First-principles data

Calculations on trigonal ordered ZnS0.5Se0.5 [P3m1] with HSE06 hybrid DFT yield a calculated lowest direct bandgap of 2.646 eV.
Calculations on Sc3Ge2N3O4 [I-4m2] with HSE06 hybrid DFT yield a calculated lowest direct bandgap of 3.345 eV.
With DFT (PBE), we obtain for rhombohedral As4Cu6Hg3S12 [R3] ([0001] axis strained uniaxially by -3%) a calculated lowest direct bandgap of 0.442 eV.
Calculations on cubic Al4La3O12Y [Im-3m] with HSE06@PBE yield a calculated lowest direct bandgap of 5.168 eV.
With PBE0@PBE, we obtain for CdZnS2 [P-4m2] a calculated lowest direct bandgap of 3.134 eV.
With HSE06@PBE, we obtain for rhombohedral BiLi2NbO6 [R3] ([1-100] axis strained uniaxially by -0.8%) a calculated lowest direct bandgap of 3.022 eV.
Calculations on a two-dimensional (2D) nanosheet of GaInSe3 (+2% in-plane uniaxial strain perpendicular to the shortest lattice vector, other dimensions fixed) with DFT (PBE) yield a calculated lowest direct bandgap of 0.391 eV.
With HSE06@PBE, we obtain for orthorhombic Hf3O8Sn [Cmmm] a calculated lowest direct bandgap of 4.484 eV.
Calculations on trigonal Cd3S2Se3TeZn3 [P31m] with HSE06@PBE yield a calculated lowest direct bandgap of 1.688 eV.
Calculations on SnO2 [P63mc] with PBE0@PBE yield a calculated lowest direct bandgap of 3.846 eV. Experiment gives SnO2 (rutile, P42/mnm) a band gap of 3.5 eV.
Calculations on Lu2InGaSe6 [P-6m2] (on the lattice of Sc2InGaSe6) with HSE06 hybrid DFT yield a calculated lowest direct bandgap of 0.302 eV.
With r2SCAN meta-GGA, we obtain for LuSi2NbO8 [I-4m2] a calculated lowest direct bandgap of 3.146 eV.
With PBE0@PBE, we obtain for orthorhombic Hf2MgO5 [Cmcm] (uniaxial ε_[010] = -2.4%, ε_⊥ = 0) a calculated lowest direct bandgap of 7.520 eV.
With HSEsol, we obtain for hexagonal CuO2Sc [P63/mmc] (lattice parameters set to CuInO2 values) a calculated lowest direct bandgap of 3.840 eV. As measured, unstrained CuO2Sc (3-layer polytype, R-3m) has an optical gap of 3.88 eV (powder, UV-vis absorption spectra).
Calculations on a sheet of ZrSe2 (on the lattice of PtSe2) with HSE06 hybrid DFT yield a calculated lowest direct bandgap of 1.832 eV.
With PBE0, we obtain for Ba3HfTi2O9 [Pmm2] (+1.6% biaxial strain in the (001) plane) a calculated lowest direct bandgap of 4.561 eV.